Computed values

formula  symmetry  expt.  method  result
tetragonal Pt5InAs  No. 123  -  DFT (r2SCAN)  unscreened Drude plasma frequency ħω_p 3.06 eV; lowest bare plasma energy over all polarisations 2.84 eV; lowest plasmon excitation energy 18.46 eV; plasmonic figure of merit −ε′/ε″ at 633 nm 0.06; percentage of solar radiation absorbed by an opaque slab 38 %; VLT (10 nm film) 14 %
Mg2AgAu  Fm-3m  -  DFT (r2SCAN)  unscreened Drude plasma frequency ħω_p 8.35 eV; lowest plasmon excitation energy 7.85 eV; plasmonic figure of merit −ε′/ε″ at 633 nm 0.65; percentage of solar radiation absorbed by an opaque slab 18 %; VLT (10 nm film) 19 %; ⟨ε_2^inter⟩ (800–2500 nm) 18
tetragonal V5W4Rh  No. 123  -  DFT (r2SCAN)  unscreened Drude plasma frequency ħω_p 4.56 eV; lowest bare plasma energy over all polarisations 3.74 eV; plasmonic figure of merit −ε′/ε″ at 633 nm 0.30; percentage of solar radiation absorbed by an opaque slab 34 %; VLT (10 nm film) 20 %; spectral width of the hyperbolic regime 0.00 eV
orthorhombic Pt2RhAl  No. 69  -  DFT (r2SCAN)  unscreened Drude plasma frequency ħω_p 3.64 eV; lowest bare plasma energy over all polarisations 3.40 eV; lowest plasmon excitation energy 18.67 eV; percentage of solar radiation absorbed by an opaque slab 36 %; VLT (10 nm film) 15 %; spectral width of the hyperbolic regime 0.00 eV
tetragonal Ca2Pd7GaP3  No. 119  -  DFT (r2SCAN)  unscreened Drude plasma frequency ħω_p 3.63 eV; lowest bare plasma energy over all polarisations 1.75 eV; lowest plasmon excitation energy 14.24 eV; plasmonic figure of merit −ε′/ε″ at 633 nm 0.06; percentage of solar radiation absorbed by an opaque slab 43 %; VLT (10 nm film) 30 %
tetragonal PtSi  No. 129  PtSi (Pnma): plasma energy = 3.69 eV (film, IR ellipsometry)  DFT (r2SCAN)  unscreened Drude plasma frequency ħω_p 4.60 eV; lowest plasmon excitation energy 21.27 eV; percentage of solar radiation absorbed by an opaque slab 50 %; VLT (10 nm film) 26 %; spectral width of the hyperbolic regime 0.00 eV; ⟨ε_2^inter⟩ (800–2500 nm) 19
hexagonal YbCo6Ge6  No. 191  -  DFT (r2SCAN)  unscreened Drude plasma frequency ħω_p 2.43 eV; lowest bare plasma energy over all polarisations 2.04 eV; lowest plasmon excitation energy 18.51 eV; percentage of solar radiation absorbed by an opaque slab 48 %; VLT (10 nm film) 28 %; spectral width of the hyperbolic regime 0.00 eV
tetragonal Ca3Mg  No. 123  -  DFT (r2SCAN)  unscreened Drude plasma frequency ħω_p 4.57 eV; lowest bare plasma energy over all polarisations 4.45 eV; lowest plasmon excitation energy 8.94 eV; plasmonic figure of merit −ε′/ε″ at 633 nm 1.7; percentage of solar radiation absorbed by an opaque slab 26 %; VLT (10 nm film) 62 %